{"formula": "ordered InSe₂.₅S₀.₅", "sg": "P1, No. 1", "case": "uniaxial ε_[001] = +2%, ε⊥ = 0", "xc": "HSE06+D3(BJ)", "frequency of the lowest Γ-point optical mode (negative values denote imaginary frequencies) [cm^-1]": 37.33}
{"formula": "SrCaC2O6", "sg": "R-3", "xc": "HSE", "mean atomic volume [Å3/atom]": 13, "lab value": "SrCaC2O6 (Pmc21): volume 12.24 Å³/atom (diffraction)"}
{"formula": "HfTiN₂S", "sg": "I4mm, No. 107", "xc": "AM05", "elastic stiffness c13 [GPa]": 100.9, "elastic stiffness c33 [GPa]": 232.7, "elastic stiffness c44 [GPa]": 1.07, "Poisson's ratio from the Hill-averaged bulk and shear moduli": 0.424}
{"formula": "strontium hexafluoroplumbate", "sg": "R3̄, No. 148", "case": "with the lattice vectors of SrSnF₆", "xc": "r²SCAN", "frequency of the lowest Γ-point optical mode (negative values denote imaginary frequencies) [cm^-1]": 52.50}
{"formula": "Ag2Cu5", "sg": "I4/mmm", "xc": "EAM (force field)", "frequency of the lowest Γ-point optical mode (negative values denote imaginary frequencies) [cm^-1]": 66.30}
{"formula": "TiHfSSe3", "sg": "P3m1", "xc": "rVV10", "N(E) within ~0.2 eV of EF [states/eV per atom]": 0.170, "Hill shear modulus [GPa]": 23.50, "aggregate Young's modulus Y (VRH) [GPa]": 58.25, "elastic stiffness c11 [GPa]": 115.0, "elastic stiffness c12 [GPa]": 26.01, "elastic stiffness c13 [GPa]": 12.54}
{"formula": "PrNiB2", "sg": "Amm2", "case": "on the lattice of PrNiC2", "xc": "r²SCAN", "maximum local spin moment [μB]": 1.808}
{"formula": "Ba₂PdPtTe₂", "sg": "Pc, No. 7", "xc": "r²SCAN", "transverse wave speed cT in a polycrystalline solid [km/s]": 1.783, "θD from the mean sound velocity [K]": 192.7}
{"formula": "Ag5In", "sg": "R32", "xc": "PET-MAD-S 1.6 (machine-learned potential)", "mean atomic volume [Å3/atom]": 18}
{"formula": "MgHgZnSSe₂", "sg": "Cc, No. 9", "xc": "HSE", "mean atomic volume [Å3/atom]": 25}
{"formula": "CuNiH₃", "sg": "Pm3̄m, No. 221", "xc": "MS1", "mean atomic volume [Å3/atom]": 7}
{"formula": "Rb₂InH₅", "sg": "I4mm, No. 107", "xc": "WC", "frequency of the lowest Γ-point optical mode (negative values denote imaginary frequencies) [cm^-1]": -197.9}
{"formula": "germanium disulfide", "sg": "P3₁21, No. 152", "case": "biaxial ε∥ = -1.5%, (0001) plane", "xc": "HISS", "mean atomic volume [Å3/atom]": 22, "lab value": "unstrained GeS2 (I-42d): volume 22.88 Å³/atom (diffraction)"}
{"formula": "BaMgO2", "sg": "Pnma", "xc": "PET-OMat-S (machine-learned potential)", "θD from the mean sound velocity [K]": 362.4}
{"formula": "GaBP₂", "sg": "P3m1, No. 156", "xc": "r²SCAN", "orientationally averaged effective hole mass (harmonic average) [m_e]": 0.331}
{"formula": "InCu₃", "sg": "P6̄m2, No. 187", "xc": "vdW-DF-C09", "mean atomic volume [Å3/atom]": 14}
{"formula": "BaAuO₂", "sg": "P6₃/mmc, No. 194", "case": "under +1.12% shear between [0001] and [112̄0]", "xc": "DFT-LDA", "N(E) within ~0.2 eV of EF [states/eV per atom]": 1.507}
{"formula": "TiCr2", "sg": "Fd-3m", "xc": "OFR2", "N(E) within ~0.2 eV of EF [states/eV per atom]": 0.523}
{"formula": "ordered In₁.₅Al₀.₅O₃", "sg": "R3̄, No. 148", "xc": "GGA-PBEsol", "average electron effective mass [m_e]": 0.21}
{"formula": "MnAu₅", "sg": "P6̄2m, No. 189", "xc": "HSE", "frequency of the lowest Γ-point optical mode (negative values denote imaginary frequencies) [cm^-1]": 54.01}
{"formula": "ordered Si₀.₅Ge₀.₂₅Sn₀.₂₅", "sg": "R3m, No. 160", "case": "biaxial ε∥ = +2.4%, (0001) plane", "xc": "HSE", "theoretical minimum direct band gap [eV]": 0.301}
{"formula": "TiPdGe", "sg": "P-62m", "case": "+2.4% biaxial strain in the (0001) plane", "xc": "r²SCAN", "frequency of the lowest Γ-point optical mode (negative values denote imaginary frequencies) [cm^-1]": 72.48}
{"formula": "WCoPt", "sg": "Imm2, No. 44", "case": "uniaxial ε_[010] = +2%, ε⊥ = 0", "xc": "HSE", "N(E) within ~0.2 eV of EF [states/eV per atom]": 0.461, "average electron speed at the Fermi level [10⁵ m/s]": 6.643, "energy difference ΔE with respect to the unstrained lattice [meV atom⁻¹]": 7.285, "stress along the uniaxial loading direction (positive for tension) [GPa]": 8.471}
{"formula": "CuGa₂S₄", "sg": "I4̄, No. 82", "xc": "GGA-PBEsol", "remark": "without LO-TO splitting", "highest phonon wavenumber at q = 0 (without LO–TO splitting) [cm^-1]": 352}
{"formula": "Rb₂CaZnF₆", "sg": "Fm3̄m, No. 225", "xc": "r2SCAN+D3(BJ)", "remark": "without LO-TO splitting", "highest phonon wavenumber at q = 0 (without LO–TO splitting) [cm^-1]": 506}
{"formula": "ordered CaSe₀.₈Te₀.₂", "sg": "I4/m, No. 87", "case": "biaxial ε∥ = -1%, (001) plane", "xc": "r²SCAN", "lattice parameter a [Å]": 9.429, "lattice parameter c [Å]": 6.064, "ρ [g/cm3]": 3.966, "⟨dNN⟩ [Å]": 2.920, "shortest Te nearest-neighbour distance [Å]": 3.032, "d_max from Te to its first coordination shell [Å]": 3.088}
{"formula": "MgAgGaTe₃", "sg": "Cm, No. 8", "xc": "HSE03", "B0 [GPa]": 40}
{"formula": "LiZr₃", "sg": "Cmcm, No. 63", "xc": "PET-MAD-S 1.6 (machine-learned potential)", "remark": "without LO-TO splitting", "highest phonon wavenumber at q = 0 (without LO–TO splitting) [cm^-1]": 338}
{"formula": "NbNi₄Ga", "sg": "C2/m, No. 12", "xc": "SevenNet-0 (machine-learned potential)", "remark": "without LO-TO splitting", "highest phonon wavenumber at q = 0 (without LO–TO splitting) [cm^-1]": 247}
{"formula": "Ag2CdHfSe2Te2", "sg": "Fmm2", "xc": "BEEF-vdW", "heat of formation [eV/atom]": -0.5}
{"formula": "BaSrAuAs", "sg": "F4̄3m, No. 216", "xc": "r²SCAN", "elastic stiffness c44 [GPa]": 17.28, "Poisson's ratio from the Hill-averaged bulk and shear moduli": 0.268, "vL (polycrystal) [km/s]": 3.261, "transverse wave speed cT in a polycrystalline solid [km/s]": 1.838, "θD from the mean sound velocity [K]": 196.4}
{"formula": "TiAg", "sg": "Pmma, No. 51", "xc": "GGA-PBEsol", "frequency of the lowest Γ-point optical mode (negative values denote imaginary frequencies) [cm^-1]": 93.39}